Calculated properties

According to HSE, Ag1 Na1 Te1 [P4/nmm, tetragonal] has a volume of 25.8 Å³/atom. In experiments on unstrained Li2 O1 (Fm-3m), the volume is 8.19 Å³/atom (diffraction). According to LDA, Li2 O1 [Fm-3m, cubic] (+2.4% uniaxial strain along [110]) has a volume of 7.7 Å³/atom.